Simulation summary

HSE06 hybrid DFT gives tetragonal MgZrZn [P4/nmm] (remark: without LO-TO splitting) an ω_max(Γ) of 232 cm-1.
PET-OMat-S (machine-learned potential) predicts that orthorhombic CoAgInBi [Pmn2₁] (remark: without LO-TO splitting) has an ω_max(Γ) of 190 cm-1.
PET-OMat-S (machine-learned potential) predicts that orthorhombic Cu₅Al₆ [Immm] (remark: without LO-TO splitting) has an ω_max(Γ) of 330 cm-1.
DFT-LDA predicts that GaSb (gallium(III) antimonide) (under biaxial strain of -2.4% in the (001) plane, other dimensions fixed) (remark: without LO-TO splitting) has an ω_max(Γ) of 247 cm-1. When GaSb (F-43m) is measured, the highest zone-centre phonon is 226 cm⁻¹ (by Raman scattering, on a bulk sample).